AlGaN2 [#160], (0001) plane strained biaxially by +1.2% / CHGNet 0.3.0 (machine-learned potential) / volume 11.3 Å³ per atom
Zr3TiO8 [P-43m], -0.8% biaxial strain in the (001) plane / r2SCAN meta-GGA / density 5.758 g/cm³ / mean distance to the nearest neighbour 1.992 Å / shortest distance from O to its first shell of neighbours 1.854 Å / longest distance from O to its first shell of neighbours 2.116 Å / strain normal to the (001) plane 0.623 %
Heusler InAg2La / OFR2 / volume 22.6 Å³ per atom [measured: volume 22.90 Å³/atom (diffraction)]
Rb2SeBr4 [#139] / BLYP / formation energy -1.17 eV per atom
CdSiP2 chalcopyrite, under uniaxial strain of +3.6% in the [110] direction / r2SCAN meta-GGA / mean transverse strain -1.123 %
AgPd2V [#123] / PET-OMAD-S (machine-learned potential) / lowest optical phonon at the zone centre (negative if imaginary) 96.57 cm⁻¹
PdLaGeN [#129] / HSE12s+SOC / density of states within about 0.2 eV of the Fermi level 0.319 states/eV per atom
NbAlO4 [#13], (100) plane strained biaxially by +1% / evGW0@r²SCAN / calculated band gap 5.17 eV
La2Hf2O7 [C2/m] / r²SCAN+D3(BJ)-ATM (remark: doubtful) / hole mass (harmonic mean over directions) 1.807 m_e
Cs2SrF4 [I4/mmm] / DFT (PBEsol) (remark: doubtful) / hole mass (harmonic mean over directions) 3.726 m_e
AlCdAsTe [#160] / DFT-LDA / mean electron effective mass 0.07 electron masses
NiAs-type TiS, applied [11-20]–[1-100] shear of +1.5% / r2SCAN meta-GGA / density of states within about 0.2 eV of the Fermi level 0.608 states/eV per atom / mean Fermi velocity 2.736 10⁵ m/s / energy relative to the unstrained cell 0.383 meV/atom / shear stress 0.719 GPa
SnS2 [#166], (0001) plane strained biaxially by +1.6% / rVV10 (remark: without LO-TO splitting) / highest zone-center phonon frequency 319 cm⁻¹ [measured: unstrained SnS2 (P-3m1): highest zone-centre phonon 339 cm⁻¹ (single crystal, room-temperature far-infrared reflectivity)]
Cs2LiTlCl6 [Fm-3m], +1.5% biaxial strain in the (001) plane, other dimensions held / DFT (PBEsol) (remark: without LO-TO splitting) / highest zone-center phonon frequency 253 cm⁻¹
Al6P4AsSb [#156] / DFT (PBEsol) (remark: without LO-TO splitting) / highest zone-center phonon frequency 452 cm⁻¹
AlAuZr [#194], under uniaxial strain of +1.5% in the [11-20] direction / r2SCAN meta-GGA / density of states within about 0.2 eV of the Fermi level 0.766 states/eV per atom / energy relative to the unstrained cell 2.531 meV/atom / uniaxial stress, positive in tension 2.416 GPa